DFT results

KNa2CuO2 in I4mm was studied in r2SCANh, where its computed direct gap Eg,dir equals 3.305 eV. Experiment gives Al2GaN3 (alloy, P63mc) a band gap of 4.87 eV (film, optical transmittance and reflectance). Within DD-r2SCANH, Al2GaN3 in P3m1 ((0001) plane strained biaxially by -2%) is found to have a computed direct gap Eg,dir of 5.180 eV. MgZnIn4O8 in R3m was studied in DD-r2SCANH, where its computed direct gap Eg,dir equals 3.867 eV. In experiments on unstrained CuScO2 (3-layer polytype, R-3m), the optical gap is 3.88 eV (powder, UV-vis absorption spectra). Within HSE06, rhombohedral CuScO2 (uniaxial [0001] strain of -3.6%, laterally clamped) is found to have a computed direct gap Eg,dir of 3.654 eV. Measurements on unstrained SiC (cubic, F-43m) find a smallest direct gap of 6.0 eV (300 K). Within PBEsol, carborundum in P42/mnm (-1% uniaxial strain parallel to [100]) is found to have a computed direct gap Eg,dir of 2.637 eV. Zn3MgS2Te2 in C2 (-0.8% uniaxial strain parallel to [100]) was studied in GW (G0W0 from r2SCAN), where its computed direct gap Eg,dir equals 2.960 eV. Ca2SbH in P4/nmm was studied in HSE06, where its computed direct gap Eg,dir equals 1.812 eV. Within HSE06, Zn2MgSe2Te in Imm2 is found to have a computed direct gap Eg,dir of 2.206 eV.